First-principles data

delta-ZrH2 in Fm-3m by DFT-r2SCAN → V/N 9.2 Å³ per atom; vs measured: ZrH2 (I4/mmm): volume 9.25 Å³/atom (diffraction)
PbHgSeTe in No. 160 by DFT-PBEsol → min. optical phonon freq. at Γ (imag. as negative) 52.65 cm^-1
CuAlSSe in Cc by DFT-PBEsol → E_form -0.72 eV atom⁻¹
AlSc2N3 in Immm by MACE-MPA-0 (machine-learned potential) → V/N 10.5 Å³ per atom
ordered Cd0.2Mg0.8S in No. 160 by mBJ → orientationally averaged effective hole mass (harmonic average) 0.816 m₀
TaW3Ag in No. 8, +1% uniaxial strain along [001] by DFT-PBEsol → energy relative to the unstrained structure 1.721 meV/atom, σ (uniaxial, tension positive) 3.421 GPa
WTeSe, 2D form by PET-OMAD-S (machine-learned potential) (remark: without LO-TO splitting) → maximum zone-center phonon frequency (no LO-TO splitting) 282 cm^-1
TaVSe5 in No. 6, at 1.5 GPa by PET-MAD-S 1.6+D3(BJ) (machine-learned potential) → V/N 25.1 Å³ per atom
ordered W0.25Mo0.75S0.75Se1.25 in No. 156 by GFN1-xTB (tight binding) (remark: doubtful: it relaxed to a cell whose proportions differ from the given one's by over 8%) → calculated lowest direct bandgap 0.966 eV
boron nitride in No. 42, -2.4% biaxial strain in the (010) plane by rev-vdW-DF2 → longest N–neighbour distance in the first coordination sphere 1.415 angstrom, out-of-plane strain normal to (010) -0.250 %
Co5Pt3Pd2 in P2/m, spins ferromagnetic by rSCAN → density of states N(E) averaged over approximately E_F ± 0.4 eV 0.880 states/eV per atom, spin polarisation of the electronic states near the Fermi level -65.76 %, maximum site-projected spin moment 2.113 μ_B
WSTe in No. 160 by GW (G0W0@PBE) → calculated lowest direct bandgap 2.030 eV
niobium carbide in No. 194 by DFT-PBE → density of states N(E) averaged over approximately E_F ± 0.2 eV 0.467 states/eV per atom, average electron speed at the Fermi level 5.775 10⁵ m/s
WZrS3Se in No. 156 by rev-vdW-DF2 → V/N 20.8 Å³ per atom
Hf6WGa2 in No. 189 by DFT-PBEsol → density of states N(E) averaged over approximately E_F ± 0.2 eV 0.705 states/eV per atom
skutterudite LaRu4P12, +1% uniaxial strain along [001], other dimensions held by PET-MAD-S 1.6 (machine-learned potential) → energy relative to the unstrained structure 1.320 meV/atom, σ (uniaxial, tension positive) 2.688 GPa